Q: What does r²SCAN give for Na3AuTe (sodium gold telluride) (P4/nmm, tetragonal)?
A: The net spin moment is 0.0 Bohr magnetons per atom.

Q: What does the filling of voids (a learned potential's choice of filling) give for PbMoF$_6$ (R$\bar{3}$) (element: Li)?
A: The lithium uptake in atoms per formula unit is 1.

Q: What does HSE06 give for CsIn5S8 (C2/m)?
A: The calculated VBM–CBM gap is 2.3 eV.

Q: What does r²SCAN give for MgMn2P2 (I4/mmm)?
A: The net spin moment is 0.8 Bohr magnetons per atom.

Q: What does r²SCAN give for ScZrSi$_2$ (Pmmn)?
A: The net spin moment is 0.0 Bohr magnetons per atom.

Q: What does r²SCAN give for CuMg$_3$O$_4$ (C2/m)?
A: The spin polarisation of the current along its most favourable direction is 0.0 %, the maximal altermagnetic spin-splitting energy is 0.00 eV and the average AM spin splitting is 0.000 eV.

Task: estimate the GGA-PBE result for Zr$_2$Cu$_8$Be$_9$ (R$\bar{3}$m).
Answer: average volume per atom 11 Å³ per atom

In the lab, KTaO3 (Pm-3m) shows a formation enthalpy of -1408 kJ/mol (perovskite, powder, calorimetry).
Q: What does r²SCAN give for cubic perovskite potassium tantalate?
A: The ΔE$_f$ is -2.9 eV per atom.

Q: What does r2SCAN+rVV10 give for Si$_2$N$_2$H$_3$Cl$_{13}$ (P1)?
A: The net spin moment is 0.0 Bohr magnetons per atom.

Q: What does r²SCAN give for Rb$_2$YbZnF$_6$ (Fm$\bar{3}$m)?
A: The net spin moment is 0.0 Bohr magnetons per atom.

Q: What does r²SCAN give for Li$_5$CrCl$_8$ (Cmmm)?
A: The ΔE$_f$ is -1.9 eV per atom.

Q: What does GGA-PBE give for Sm2Rh4InPb (P4/mmm)?
A: The K$_0$ is 121 GPa.

Q: What does r2SCANh give for Li$_2$CuPO$_4$ (I$\bar{4}$2m)?
A: The calculated E$_g$^dir is 3.22 eV, the volumetric mass density is 3.60 g/cc and the decomposition energy (negative if stable) is 52 meV/atom.

Q: What does r²SCAN give for MnAgZn (Pnma)?
A: The maximum local moment m$_{max}$ is 4.11 μB, the saturation magnetisation μ_0M_s is 1.05 T, the unsigned degree of spin polarisation at E$_F$ is 15 % and the energy advantage of parallel spin alignment over the best alternative arrangement is 33 meV per magnetic atom.

Task: estimate the HSEsol result for Mg$_4$CdSe$_5$ (I$\bar{4}$).
Answer: net spin moment 0.0 Bohr magnetons per atom

In experiments on KYF4 (P32), the volume is 15.83 Å³/atom (293 K, diffraction).
Task: estimate the r²SCAN result for KYF$_4$ (potassium yttrium tetrafluoride) (Cmcm).
Answer: average volume per atom 20 Å³ per atom

Task: estimate the r²SCAN result for LiNiSn (F$\bar{4}$3m).
Answer: volumetric mass density 5.94 g/cc, decomposition energy (negative if stable) 183 meV/atom, cohesive energy per atom 3.29 eV per atom and density of states at the Fermi energy 0.54 per eV per atom

Experimentally, Na2SeO4 (Fddd) has a formation enthalpy of -254 kcal/mol (291 K).
Task: estimate the r²SCAN result for Na$_2$SeO$_4$ (sodium selenate) (Fd$\bar{3}$m).
Answer: ΔE$_f$ -1.4 eV per atom

Task: estimate the GGA-PBE result for NaAlI2Cl2 (P3121).
Answer: average volume per atom 42 Å³ per atom

Task: estimate the r2SCAN+U result for LiFeO3 (R3c).
Answer: average volume per atom 9 Å³ per atom

Q: What does r2SCAN+U give for Ba2HfMoO6 (P4/mmm)?
A: The volumetric mass density is 7.61 g/cc, the decomposition energy (negative if stable) is 18 meV/atom and the density of states at the Fermi energy is 0.08 per eV per atom.

Q: What does PBEsol's harmonic phonons give for cubic perovskite RbMgF3 (Pm-3m)?
A: The zero-point correction to E$_g$ excluding lattice expansion is -660 meV and the band gap renormalization at 300 K (fixed lattice) is -874 meV.

Q: What does r²SCAN give for Ni$_2$AlO$_4$ (Fd$\bar{3}$m)?
A: The volumetric mass density is 5.23 g/cc, the decomposition energy (negative if stable) is 57 meV/atom, the cohesive energy per atom is 5.33 eV per atom and the density of states at the Fermi energy is 0.52 per eV per atom.

Q: What does r2SCAN+U give for Lu3Ni2TaO9 (Pna21)?
A: The calculated E$_g$^dir is 3.28 eV.

Task: estimate the r2SCAN+rVV10 result for Mg$_3$W$_2$Cl$_{12}$ (P$\bar{3}$1m).
Answer: volumetric mass density 3.77 g/cc, decomposition energy (negative if stable) 49 meV/atom and cohesive energy per atom 3.86 eV per atom

Q: What does GGA-PBE give for U$_4$Ru$_7$Ge$_6$ (Im$\bar{3}$m)?
A: The ΔE$_f$ is -0.5 eV per atom.

Q: What does GGA-PBE give for TiCrGe (P$\bar{6}$2m)?
A: The net spin moment is 0.4 Bohr magnetons per atom.

Q: What does r2SCAN+rVV10 give for Zn$_2$VN$_3$ (Cmc2$_1$)?
A: The average volume per atom is 11 Å³ per atom.

Q: What does r²SCAN give for La$_2$TiO$_5$ (P2$_1$/m)?
A: The net spin moment is 0.0 Bohr magnetons per atom.

Q: What does r²SCAN give for α-vanadyl sulfate?
A: The maximum local moment m$_{max}$ is 0.71 μB, the saturation magnetisation μ_0M_s is 0.15 T and the energy advantage of parallel spin alignment over the best alternative arrangement is 1 meV per magnetic atom.

Q: What does r²SCAN give for Zr$_2$Pt$_2$Pb (P4$_2$/mnm) (spin-restricted)?
A: The ΔE$_f$ is -0.9 eV per atom.

Q: What does r²SCAN give for U$_5$As$_2$S$_3$ (R$\bar{3}$m) (remark: the magnetic order is undecided)?
A: The net spin moment is 0.8 Bohr magnetons per atom.